Relaxed structures from a DFT study of Sc on Mo's site in MoS2 (P63/mmc)

They can include metastable forms and reference structures, such as a clean host or a free molecule. Learned potentials proposed many of the starting structures, and made any amorphous part.

A periodic cell (Mo17S36Sc, net moment 1 μB), relaxed in HSE06:
54
Lattice="9.5196 0 0 4.7598 8.2442 0 0 0 12.4361" pbc="T T T"
S 1.674 0.86 1.549
S 4.755 0.911 1.563
S 7.847 0.865 1.55
S 3.177 3.668 1.581
S 6.361 3.658 1.585
S 9.514 3.772 1.552
S 4.759 6.434 1.586
S 7.953 6.425 1.56
S 11.092 6.414 1.558
Mo 3.202 1.817 3.104
Mo 6.292 1.806 3.105
Sc 9.512 1.823 3.104
Mo 4.765 4.583 3.104
Mo 7.949 4.636 3.105
Mo 11.103 4.615 3.104
Mo 6.404 7.311 3.103
Mo 9.521 7.329 3.104
Mo 12.635 7.293 3.103
S 4.754 0.909 4.645
S 3.177 3.669 4.628
S 6.361 3.658 4.624
S 4.759 6.433 4.621
S 7.953 6.425 4.649
S 11.093 6.414 4.649
S 1.675 0.859 4.659
S 7.847 0.865 4.658
S 9.515 3.771 4.657
S 3.175 1.832 7.791
S 6.347 1.832 7.791
S 9.521 1.832 7.791
S 4.761 4.58 7.791
S 7.934 4.58 7.791
S 11.107 4.58 7.79
S 6.348 7.329 7.792
S 9.521 7.33 7.791
S 12.694 7.329 7.791
Mo 1.591 0.92 9.326
Mo 4.764 0.921 9.326
Mo 7.937 0.92 9.325
Mo 3.178 3.668 9.325
Mo 6.351 3.668 9.325
Mo 9.524 3.668 9.325
Mo 4.764 6.417 9.325
Mo 7.937 6.417 9.325
Mo 11.111 6.417 9.325
S 3.173 1.833 10.86
S 6.348 1.833 10.86
S 9.52 1.833 10.859
S 4.76 4.582 10.859
S 7.934 4.582 10.858
S 11.107 4.582 10.859
S 6.347 7.33 10.859
S 9.521 7.329 10.859
S 12.693 7.33 10.859

A periodic cell (Mo17S36Sc, charge -1), relaxed in HSE06 with forces of up to 0.13 eV/Å left:
54
Lattice="9.5196 0 0 4.7598 8.2442 0 0 0 12.4361" pbc="T T T"
S 1.675 0.861 1.558
S 4.761 0.912 1.569
S 7.85 0.87 1.552
S 3.166 3.664 1.581
S 6.359 3.664 1.583
S 9.517 3.772 1.559
S 4.762 6.428 1.584
S 7.949 6.421 1.563
S 11.098 6.42 1.567
Mo 3.198 1.81 3.103
Mo 6.31 1.812 3.103
Sc 9.508 1.823 3.103
Mo 4.759 4.58 3.103
Mo 7.936 4.628 3.103
Mo 11.097 4.616 3.104
Mo 6.39 7.305 3.102
Mo 9.517 7.326 3.104
Mo 12.654 7.306 3.103
S 1.675 0.861 4.648
S 4.761 0.911 4.638
S 3.169 3.664 4.624
S 6.358 3.663 4.622
S 9.516 3.769 4.647
S 4.763 6.427 4.621
S 7.947 6.42 4.642
S 11.1 6.419 4.641
S 7.852 0.869 4.653
S 3.175 1.831 7.79
S 6.348 1.831 7.789
S 9.521 1.833 7.79
S 4.761 4.58 7.791
S 7.934 4.58 7.79
S 11.107 4.58 7.789
S 6.348 7.329 7.791
S 9.522 7.33 7.79
S 12.694 7.33 7.79
Mo 1.591 0.92 9.326
Mo 4.764 0.921 9.326
Mo 7.938 0.92 9.326
Mo 3.177 3.668 9.326
Mo 6.351 3.668 9.327
Mo 9.524 3.669 9.326
Mo 4.764 6.417 9.326
Mo 7.937 6.416 9.326
Mo 11.111 6.416 9.326
S 3.174 1.833 10.863
S 6.347 1.832 10.863
S 9.521 1.834 10.862
S 4.76 4.581 10.861
S 7.934 4.581 10.861
S 11.106 4.582 10.862
S 6.347 7.331 10.862
S 9.522 7.33 10.862
S 12.693 7.331 10.863

A periodic cell (Mo17S36Sc, charge -2, net moment 1 μB), relaxed in HSE06 with forces of up to 0.12 eV/Å left:
54
Lattice="9.5196 0 0 4.7598 8.2442 0 0 0 12.4361" pbc="T T T"
S 1.666 0.87 1.546
S 7.856 0.874 1.543
S 9.518 3.761 1.548
S 4.762 0.912 1.559
S 3.167 3.663 1.584
S 6.357 3.665 1.584
S 4.763 6.425 1.585
S 7.946 6.422 1.566
S 11.099 6.421 1.56
Mo 3.203 1.809 3.103
Mo 6.307 1.815 3.103
Sc 9.51 1.823 3.103
Mo 4.758 4.58 3.103
Mo 7.935 4.623 3.103
Mo 11.098 4.619 3.104
Mo 6.384 7.307 3.103
Mo 9.519 7.329 3.104
Mo 12.657 7.303 3.104
S 4.762 0.91 4.649
S 3.167 3.663 4.624
S 6.358 3.664 4.622
S 4.764 6.424 4.623
S 7.946 6.421 4.641
S 11.1 6.42 4.648
S 1.667 0.868 4.661
S 7.857 0.872 4.665
S 9.518 3.759 4.66
S 3.175 1.833 7.787
S 6.348 1.832 7.787
S 9.521 1.834 7.787
S 4.761 4.581 7.787
S 7.934 4.58 7.788
S 11.107 4.581 7.787
S 6.347 7.33 7.788
S 9.521 7.33 7.788
S 12.694 7.331 7.787
Mo 1.591 0.92 9.325
Mo 4.764 0.921 9.326
Mo 7.938 0.92 9.325
Mo 3.177 3.668 9.325
Mo 6.35 3.667 9.325
Mo 9.524 3.669 9.326
Mo 4.763 6.416 9.325
Mo 7.936 6.416 9.325
Mo 11.111 6.416 9.325
S 3.174 1.832 10.864
S 6.349 1.832 10.865
S 9.521 1.833 10.864
S 4.761 4.581 10.864
S 7.934 4.581 10.863
S 11.107 4.581 10.863
S 6.347 7.33 10.863
S 9.522 7.329 10.863
S 12.694 7.33 10.864

A periodic cell (Mo17S36Sc, charge -3), relaxed in HSE06:
54
Lattice="9.5196 0 0 4.7598 8.2442 0 0 0 12.4361" pbc="T T T"
S 1.643 0.868 1.55
S 7.845 0.868 1.549
S 9.505 3.741 1.549
S 4.747 0.901 1.565
S 3.15 3.653 1.6
S 6.336 3.656 1.599
S 4.746 6.41 1.601
S 7.925 6.41 1.589
S 11.084 6.413 1.57
Mo 3.196 1.803 3.121
Mo 6.282 1.811 3.12
Sc 9.495 1.816 3.121
Mo 4.74 4.569 3.121
Mo 7.91 4.602 3.119
Mo 11.09 4.613 3.12
Mo 6.354 7.297 3.122
Mo 9.505 7.322 3.12
Mo 12.644 7.286 3.122
S 3.149 3.653 4.641
S 6.337 3.656 4.64
S 4.746 6.409 4.642
S 1.645 0.867 4.693
S 4.747 0.899 4.675
S 7.845 0.866 4.693
S 9.505 3.74 4.691
S 7.926 6.409 4.652
S 11.084 6.412 4.67
S 3.175 1.833 7.787
S 6.348 1.833 7.787
S 9.521 1.835 7.786
S 4.761 4.582 7.786
S 7.934 4.581 7.788
S 11.107 4.581 7.787
S 6.346 7.33 7.787
S 9.521 7.331 7.787
S 12.695 7.332 7.786
Mo 1.591 0.92 9.325
Mo 4.764 0.921 9.326
Mo 7.938 0.921 9.325
Mo 3.178 3.668 9.325
Mo 6.35 3.668 9.325
Mo 9.524 3.669 9.326
Mo 4.764 6.416 9.326
Mo 7.936 6.416 9.325
Mo 11.111 6.416 9.324
S 3.174 1.832 10.864
S 6.35 1.832 10.864
S 9.522 1.833 10.865
S 4.762 4.58 10.865
S 7.933 4.58 10.863
S 11.108 4.582 10.863
S 6.347 7.33 10.863
S 9.522 7.328 10.863
S 12.695 7.33 10.863

A periodic cell (Mo17S36Sc, charge -1, net moment 2 μB), relaxed in HSE06 with forces of up to 0.11 eV/Å left:
54
Lattice="9.5196 0 0 4.7598 8.2442 0 0 0 12.4361" pbc="T T T"
S 1.665 0.863 1.542
S 7.851 0.868 1.546
S 9.513 3.76 1.543
S 4.749 0.912 1.559
S 3.183 3.672 1.575
S 6.361 3.662 1.586
S 4.762 6.437 1.591
S 7.955 6.423 1.564
S 11.09 6.407 1.555
Mo 3.199 1.838 3.104
Mo 6.284 1.807 3.104
Sc 9.519 1.829 3.104
Mo 4.767 4.587 3.104
Mo 7.951 4.628 3.104
Mo 11.117 4.6 3.104
Mo 6.408 7.315 3.104
Mo 9.523 7.328 3.104
Mo 12.625 7.29 3.104
S 4.749 0.911 4.65
S 3.183 3.672 4.634
S 6.361 3.662 4.622
S 4.763 6.436 4.618
S 7.955 6.422 4.644
S 1.665 0.862 4.666
S 7.851 0.868 4.662
S 9.514 3.759 4.665
S 11.091 6.406 4.654
S 3.174 1.833 7.79
S 6.347 1.833 7.79
S 9.52 1.833 7.789
S 4.761 4.582 7.79
S 7.934 4.581 7.79
S 11.107 4.58 7.79
S 6.347 7.329 7.79
S 9.52 7.329 7.79
S 12.694 7.33 7.79
Mo 1.591 0.92 9.325
Mo 4.764 0.921 9.325
Mo 7.937 0.92 9.325
Mo 3.178 3.668 9.325
Mo 6.351 3.668 9.325
Mo 9.524 3.668 9.325
Mo 4.764 6.417 9.325
Mo 7.936 6.416 9.325
Mo 11.111 6.416 9.325
S 3.174 1.833 10.86
S 6.348 1.833 10.86
S 9.521 1.833 10.861
S 4.761 4.581 10.86
S 7.933 4.581 10.86
S 11.107 4.581 10.859
S 6.347 7.329 10.86
S 9.521 7.329 10.859
S 12.693 7.329 10.86

A periodic cell (Mo17S36Sc, net moment 3 μB), relaxed in HSE06:
54
Lattice="9.5196 0 0 4.7598 8.2442 0 0 0 12.4361" pbc="T T T"
S 1.677 0.864 1.539
S 4.765 0.9 1.545
S 7.857 0.873 1.544
S 9.519 3.775 1.539
S 7.951 6.425 1.548
S 11.092 6.428 1.545
S 3.157 3.657 1.587
S 6.357 3.661 1.588
S 4.761 6.424 1.588
Mo 3.228 1.792 3.104
Mo 6.287 1.798 3.106
Sc 9.519 1.833 3.105
Mo 4.754 4.576 3.104
Mo 7.932 4.647 3.105
Mo 11.099 4.649 3.104
Mo 6.402 7.294 3.104
Mo 9.522 7.331 3.104
Mo 12.634 7.294 3.103
S 3.157 3.657 4.622
S 6.358 3.661 4.622
S 4.761 6.424 4.62
S 1.678 0.864 4.669
S 4.764 0.899 4.665
S 7.857 0.874 4.665
S 9.519 3.774 4.671
S 7.951 6.425 4.661
S 11.093 6.428 4.663
S 3.175 1.833 7.791
S 6.347 1.832 7.791
S 9.521 1.833 7.79
S 4.761 4.581 7.79
S 7.933 4.581 7.791
S 11.107 4.58 7.79
S 6.347 7.328 7.791
S 9.52 7.329 7.792
S 12.695 7.33 7.79
Mo 1.591 0.92 9.325
Mo 4.764 0.921 9.326
Mo 7.938 0.92 9.325
Mo 3.178 3.668 9.325
Mo 6.35 3.668 9.325
Mo 9.524 3.668 9.324
Mo 4.764 6.416 9.325
Mo 7.936 6.416 9.325
Mo 11.111 6.416 9.324
S 3.173 1.833 10.859
S 6.348 1.833 10.859
S 9.521 1.833 10.859
S 4.76 4.581 10.859
S 7.933 4.581 10.858
S 11.107 4.582 10.858
S 6.347 7.329 10.858
S 9.521 7.328 10.858
S 12.693 7.329 10.858

A periodic cell (Mo17S36Sc, charge +1, net moment 2 μB), relaxed in DD-RSH-CAM:
54
Lattice="9.5196 0 0 4.7598 8.2442 0 0 0 12.4361" pbc="T T T"
S 1.684 0.855 1.531
S 4.765 0.898 1.54
S 7.853 0.866 1.532
S 9.518 3.78 1.533
S 7.948 6.419 1.536
S 11.092 6.423 1.538
S 3.154 3.65 1.576
S 6.356 3.655 1.576
S 4.759 6.42 1.574
Mo 3.219 1.783 3.092
Mo 6.293 1.794 3.095
Sc 9.512 1.823 3.093
Mo 4.753 4.572 3.092
Mo 7.929 4.644 3.093
Mo 11.088 4.642 3.092
Mo 6.398 7.288 3.09
Mo 9.52 7.328 3.092
Mo 12.637 7.295 3.088
S 4.762 0.898 4.645
S 3.152 3.654 4.608
S 6.356 3.657 4.61
S 4.757 6.421 4.608
S 7.946 6.423 4.648
S 11.094 6.426 4.644
S 1.684 0.857 4.653
S 7.851 0.869 4.653
S 9.516 3.784 4.653
S 3.176 1.829 7.784
S 6.347 1.829 7.784
S 9.522 1.83 7.783
S 4.761 4.578 7.785
S 7.935 4.578 7.783
S 11.107 4.578 7.782
S 6.348 7.327 7.785
S 9.521 7.328 7.784
S 12.695 7.328 7.783
Mo 1.592 0.92 9.316
Mo 4.765 0.92 9.317
Mo 7.939 0.92 9.315
Mo 3.177 3.667 9.315
Mo 6.353 3.667 9.315
Mo 9.525 3.668 9.314
Mo 4.765 6.417 9.315
Mo 7.938 6.416 9.315
Mo 11.111 6.416 9.313
S 3.172 1.833 10.848
S 6.348 1.833 10.847
S 9.52 1.834 10.846
S 4.759 4.581 10.845
S 7.934 4.582 10.844
S 11.105 4.583 10.845
S 6.347 7.33 10.846
S 9.521 7.328 10.845
S 12.691 7.33 10.845

A periodic cell (Mo17S36Sc, net moment 1 μB), relaxed in DD-RSH-CAM:
54
Lattice="9.5196 0 0 4.7598 8.2442 0 0 0 12.4361" pbc="T T T"
S 1.675 0.859 1.547
S 7.846 0.865 1.548
S 9.514 3.772 1.55
S 4.755 0.912 1.566
S 3.178 3.669 1.581
S 6.361 3.658 1.584
S 4.759 6.434 1.586
S 7.953 6.424 1.561
S 11.093 6.414 1.56
Mo 3.199 1.818 3.104
Mo 6.294 1.808 3.105
Sc 9.512 1.822 3.104
Mo 4.766 4.584 3.104
Mo 7.949 4.634 3.105
Mo 11.102 4.612 3.104
Mo 6.403 7.311 3.103
Mo 9.521 7.328 3.104
Mo 12.637 7.294 3.103
S 4.755 0.911 4.643
S 3.178 3.67 4.627
S 6.361 3.658 4.624
S 4.759 6.433 4.621
S 7.953 6.425 4.647
S 11.094 6.414 4.647
S 1.675 0.859 4.661
S 7.846 0.864 4.66
S 9.515 3.772 4.659
S 3.175 1.831 7.792
S 6.347 1.831 7.791
S 9.521 1.832 7.791
S 4.761 4.58 7.792
S 7.934 4.58 7.791
S 11.107 4.58 7.791
S 6.348 7.329 7.792
S 9.521 7.329 7.792
S 12.694 7.329 7.791
Mo 1.591 0.921 9.326
Mo 4.764 0.921 9.326
Mo 7.938 0.921 9.325
Mo 3.178 3.668 9.325
Mo 6.351 3.668 9.325
Mo 9.524 3.669 9.324
Mo 4.764 6.417 9.325
Mo 7.937 6.417 9.325
Mo 11.111 6.417 9.324
S 3.173 1.833 10.86
S 6.348 1.833 10.859
S 9.52 1.833 10.859
S 4.76 4.582 10.858
S 7.934 4.582 10.858
S 11.106 4.582 10.858
S 6.347 7.33 10.859
S 9.521 7.329 10.858
S 12.692 7.33 10.859

A periodic cell (Mo17S36Sc, charge -1), relaxed in DD-RSH-CAM with forces of up to 0.13 eV/Å left:
54
Lattice="9.5196 0 0 4.7598 8.2442 0 0 0 12.4361" pbc="T T T"
S 1.676 0.862 1.558
S 4.761 0.912 1.569
S 7.85 0.87 1.553
S 3.166 3.664 1.581
S 6.359 3.664 1.584
S 9.517 3.772 1.56
S 4.762 6.428 1.585
S 7.949 6.421 1.564
S 11.098 6.42 1.567
Mo 3.198 1.81 3.103
Mo 6.31 1.812 3.103
Sc 9.508 1.823 3.103
Mo 4.758 4.58 3.103
Mo 7.936 4.628 3.103
Mo 11.097 4.616 3.104
Mo 6.39 7.305 3.102
Mo 9.517 7.326 3.104
Mo 12.654 7.306 3.103
S 1.675 0.861 4.647
S 4.761 0.912 4.638
S 3.169 3.664 4.624
S 6.358 3.664 4.622
S 9.516 3.769 4.647
S 4.764 6.427 4.62
S 7.947 6.42 4.642
S 11.1 6.419 4.64
S 7.852 0.869 4.652
S 3.174 1.831 7.79
S 6.348 1.831 7.79
S 9.521 1.833 7.791
S 4.761 4.58 7.792
S 7.934 4.58 7.79
S 11.107 4.58 7.79
S 6.348 7.329 7.792
S 9.522 7.329 7.791
S 12.693 7.329 7.79
Mo 1.591 0.92 9.326
Mo 4.764 0.921 9.326
Mo 7.938 0.921 9.326
Mo 3.177 3.668 9.326
Mo 6.351 3.668 9.327
Mo 9.524 3.669 9.326
Mo 4.764 6.417 9.326
Mo 7.937 6.416 9.326
Mo 11.111 6.416 9.326
S 3.174 1.832 10.863
S 6.347 1.832 10.863
S 9.521 1.834 10.861
S 4.76 4.581 10.861
S 7.934 4.581 10.861
S 11.106 4.582 10.862
S 6.347 7.331 10.862
S 9.521 7.33 10.862
S 12.693 7.331 10.862

A periodic cell (Mo17S36Sc, charge -2, net moment 1 μB), relaxed in DD-RSH-CAM with forces of up to 0.12 eV/Å left:
54
Lattice="9.5196 0 0 4.7598 8.2442 0 0 0 12.4361" pbc="T T T"
S 1.667 0.87 1.546
S 7.856 0.874 1.543
S 9.518 3.761 1.548
S 4.762 0.912 1.56
S 3.167 3.663 1.584
S 6.358 3.665 1.584
S 4.764 6.425 1.586
S 7.947 6.422 1.567
S 11.099 6.421 1.561
Mo 3.203 1.808 3.103
Mo 6.307 1.814 3.103
Sc 9.51 1.823 3.103
Mo 4.758 4.58 3.103
Mo 7.935 4.623 3.103
Mo 11.098 4.619 3.104
Mo 6.384 7.307 3.103
Mo 9.519 7.329 3.104
Mo 12.656 7.303 3.104
S 4.763 0.91 4.648
S 3.167 3.663 4.623
S 6.358 3.665 4.622
S 4.764 6.425 4.622
S 7.946 6.421 4.641
S 11.101 6.42 4.647
S 1.668 0.868 4.66
S 7.857 0.872 4.664
S 9.518 3.759 4.66
S 3.174 1.833 7.788
S 6.348 1.832 7.788
S 9.521 1.834 7.788
S 4.761 4.581 7.788
S 7.934 4.58 7.788
S 11.107 4.581 7.788
S 6.347 7.329 7.789
S 9.521 7.33 7.789
S 12.694 7.331 7.787
Mo 1.591 0.92 9.325
Mo 4.764 0.921 9.326
Mo 7.938 0.92 9.325
Mo 3.177 3.668 9.325
Mo 6.35 3.667 9.325
Mo 9.524 3.669 9.326
Mo 4.763 6.416 9.325
Mo 7.936 6.416 9.325
Mo 11.112 6.416 9.325
S 3.174 1.832 10.864
S 6.348 1.832 10.864
S 9.521 1.833 10.863
S 4.761 4.581 10.863
S 7.933 4.58 10.862
S 11.107 4.581 10.863
S 6.347 7.33 10.863
S 9.521 7.329 10.863
S 12.694 7.33 10.863

A periodic cell (Mo17S36Sc, charge -3), relaxed in DD-RSH-CAM with forces of up to 0.14 eV/Å left:
54
Lattice="9.5196 0 0 4.7598 8.2442 0 0 0 12.4361" pbc="T T T"
S 1.64 0.869 1.556
S 4.747 0.9 1.567
S 7.847 0.869 1.552
S 3.148 3.652 1.605
S 6.337 3.654 1.605
S 9.504 3.74 1.554
S 4.746 6.413 1.608
S 7.925 6.411 1.59
S 11.084 6.414 1.572
Mo 3.195 1.796 3.123
Mo 6.285 1.805 3.123
Sc 9.494 1.815 3.123
Mo 4.74 4.57 3.123
Mo 7.918 4.605 3.122
Mo 11.083 4.614 3.122
Mo 6.359 7.301 3.125
Mo 9.505 7.322 3.123
Mo 12.639 7.29 3.125
S 3.147 3.651 4.64
S 6.339 3.656 4.64
S 4.745 6.412 4.643
S 1.645 0.867 4.693
S 4.748 0.899 4.678
S 7.847 0.867 4.697
S 9.504 3.739 4.691
S 7.927 6.41 4.655
S 11.083 6.412 4.674
S 3.175 1.833 7.783
S 6.348 1.833 7.782
S 9.521 1.835 7.782
S 4.761 4.583 7.779
S 7.934 4.58 7.785
S 11.107 4.581 7.783
S 6.345 7.329 7.784
S 9.52 7.331 7.784
S 12.695 7.333 7.781
Mo 1.591 0.92 9.321
Mo 4.765 0.921 9.324
Mo 7.938 0.921 9.323
Mo 3.179 3.669 9.322
Mo 6.349 3.666 9.322
Mo 9.524 3.669 9.324
Mo 4.762 6.415 9.324
Mo 7.936 6.416 9.323
Mo 11.112 6.417 9.322
S 3.174 1.832 10.863
S 6.351 1.831 10.865
S 9.522 1.833 10.863
S 4.763 4.58 10.865
S 7.932 4.58 10.861
S 11.108 4.582 10.861
S 6.346 7.331 10.861
S 9.522 7.328 10.862
S 12.694 7.33 10.862

A periodic cell (Mo17S36Sc, charge -1, net moment 2 μB), relaxed in DD-RSH-CAM:
54
Lattice="9.5196 0 0 4.7598 8.2442 0 0 0 12.4361" pbc="T T T"
S 1.665 0.863 1.541
S 7.851 0.868 1.544
S 9.514 3.761 1.541
S 4.75 0.913 1.56
S 3.183 3.672 1.576
S 6.36 3.663 1.586
S 4.763 6.437 1.591
S 7.955 6.422 1.566
S 11.091 6.408 1.556
Mo 3.198 1.837 3.104
Mo 6.286 1.808 3.104
Sc 9.517 1.828 3.104
Mo 4.766 4.588 3.104
Mo 7.95 4.625 3.104
Mo 11.114 4.6 3.104
Mo 6.407 7.315 3.104
Mo 9.523 7.328 3.104
Mo 12.626 7.292 3.104
S 4.75 0.912 4.648
S 3.183 3.672 4.633
S 6.36 3.662 4.622
S 4.763 6.436 4.617
S 7.955 6.421 4.642
S 1.666 0.862 4.668
S 7.851 0.867 4.665
S 9.514 3.759 4.667
S 11.092 6.407 4.652
S 3.174 1.833 7.791
S 6.347 1.832 7.79
S 9.52 1.833 7.789
S 4.761 4.581 7.79
S 7.934 4.581 7.79
S 11.107 4.58 7.79
S 6.347 7.329 7.791
S 9.52 7.329 7.791
S 12.694 7.33 7.79
Mo 1.591 0.92 9.325
Mo 4.764 0.921 9.325
Mo 7.938 0.92 9.325
Mo 3.178 3.668 9.325
Mo 6.351 3.668 9.325
Mo 9.524 3.668 9.325
Mo 4.764 6.417 9.325
Mo 7.937 6.416 9.325
Mo 11.111 6.416 9.325
S 3.173 1.833 10.86
S 6.348 1.833 10.86
S 9.52 1.833 10.86
S 4.761 4.581 10.86
S 7.933 4.581 10.859
S 11.107 4.581 10.859
S 6.347 7.329 10.86
S 9.52 7.329 10.859
S 12.693 7.329 10.86

A periodic cell (Mo17S36Sc, net moment 3 μB), relaxed in DD-RSH-CAM:
54
Lattice="9.5196 0 0 4.7598 8.2442 0 0 0 12.4361" pbc="T T T"
S 1.678 0.864 1.537
S 4.765 0.901 1.546
S 7.857 0.873 1.542
S 9.519 3.776 1.537
S 7.951 6.425 1.549
S 11.092 6.428 1.546
S 3.158 3.657 1.587
S 6.357 3.662 1.588
S 4.761 6.424 1.587
Mo 3.227 1.792 3.104
Mo 6.289 1.799 3.106
Sc 9.519 1.832 3.105
Mo 4.754 4.576 3.104
Mo 7.932 4.645 3.105
Mo 11.098 4.647 3.104
Mo 6.401 7.295 3.103
Mo 9.522 7.331 3.104
Mo 12.636 7.295 3.103
S 3.157 3.657 4.622
S 6.358 3.662 4.622
S 4.761 6.423 4.62
S 1.679 0.864 4.671
S 4.764 0.899 4.663
S 7.856 0.873 4.667
S 9.519 3.775 4.672
S 7.95 6.426 4.66
S 11.094 6.428 4.662
S 3.175 1.832 7.792
S 6.347 1.832 7.792
S 9.521 1.833 7.79
S 4.761 4.58 7.79
S 7.933 4.58 7.791
S 11.107 4.58 7.791
S 6.347 7.328 7.792
S 9.52 7.329 7.792
S 12.695 7.329 7.791
Mo 1.591 0.92 9.325
Mo 4.764 0.921 9.326
Mo 7.938 0.921 9.325
Mo 3.178 3.668 9.325
Mo 6.35 3.668 9.325
Mo 9.524 3.668 9.324
Mo 4.764 6.416 9.325
Mo 7.937 6.416 9.325
Mo 11.111 6.416 9.324
S 3.173 1.833 10.859
S 6.348 1.833 10.858
S 9.52 1.833 10.859
S 4.76 4.581 10.859
S 7.933 4.581 10.857
S 11.107 4.582 10.857
S 6.347 7.329 10.858
S 9.52 7.328 10.857
S 12.693 7.329 10.858
